With HSEsol, we obtain for monoclinic Cs3Sb7 (space group No. 8) a calculated least direct gap of 1.85 eV, a density of 4.48 g/cm³ and an energy above competing phases of 47 meV/atom.
Calculations on monoclinic F4KRu (space group No. 14) with r²SCAN yield a calculated least direct gap of 0.82 eV.
Calculations on rhombohedral Ba5Cd2Li4S9 (space group No. 160) with HSE06 yield a calculated least direct gap of 2.76 eV.
With r²SCAN, we obtain for tetragonal B5CNa (space group No. 123) a calculated least direct gap of 0.63 eV.
Calculations on Sr2InWO6 (space group P21/c) with r2SCAN+U yield a calculated least direct gap of 1.51 eV.
With r2SCAN+rVV10, we obtain for monoclinic I3OSr2 (space group No. 12) a calculated least direct gap of 1.52 eV.
Calculations on α-MnS (space group Fm-3m) with HSE06 yield a calculated least direct gap of 3.46 eV.
With HSE06, we obtain for rock-salt LaN (space group Fm-3m) a calculated least direct gap of 0.79 eV.
Calculations on orthorhombic silver tantalate with HSE06 yield a calculated least direct gap of 3.36 eV, a density of 9.19 g/cm³ and an energy above competing phases of 9 meV/atom. Experimentally, AgTaO3 (perovskite type) has a density of 9.244 g/cm³ (X-ray cell volume).
With r²SCAN, we obtain for tetragonal MnO4Pb2 (space group No. 135) a calculated least direct gap of 1.25 eV.
With HSEsol, we obtain for cubic Br4Cs3Rb (space group No. 221) a calculated least direct gap of 5.38 eV, a density of 3.68 g/cm³ and an energy above competing phases of 7 meV/atom.
With HSE06, we obtain for orthorhombic Br3I9La4 (space group No. 25) a calculated least direct gap of 2.85 eV.
With HSE06, we obtain for tetragonal BaGd2O5Pt (space group No. 127) a calculated least direct gap of 4.04 eV.
With HSE06, we obtain for trigonal As2BaSn2 (space group No. 164) a calculated least direct gap of 0.19 eV and a density of 5.52 g/cm³.
Calculations on PbFCl-type lead fluoride iodide with HSE06 yield a calculated least direct gap of 2.89 eV.
Calculations on tetragonal Ni2O6Te (space group No. 136) with r²SCAN yield a calculated least direct gap of 0.17 eV.
Calculations on triclinic I4Ir2Te (space group No. 2) with HSE06 yield a calculated least direct gap of 1.98 eV.
With HSE06, we obtain for rhombohedral Br3Cl3Cu2Sn (space group No. 146) a calculated least direct gap of 1.88 eV and a density of 3.70 g/cm³.
With HSEsol, we obtain for monoclinic Br3Sr2 (space group No. 12) a calculated least direct gap of 0.86 eV, a density of 3.55 g/cm³ and an energy above competing phases of 94 meV/atom.
With HSE06, we obtain for tetragonal Cl2Cs2I4Ti (space group No. 139) a calculated least direct gap of 1.74 eV.
With HSE06, we obtain for rhombohedral Cs7I6 (space group No. 148) a calculated least direct gap of 1.29 eV.
Calculations on tetragonal LiMnSb (space group No. 129) with PBE yield a calculated least direct gap of 0.31 eV.
With r2SCAN+rVV10, we obtain for CdCl2-type nickelous iodide (space group No. 166) a calculated least direct gap of 1.36 eV. In the lab, NiI2 (P-3m1) shows a band gap of 2.03 eV (film, 1 layer, 2 K, scanning tunnelling spectroscopy).
With HSEsol, we obtain for NaInSe2 (space group R-3m) a calculated least direct gap of 2.11 eV, a density of 5.24 g/cm³ and an energy above competing phases of -45 meV/atom.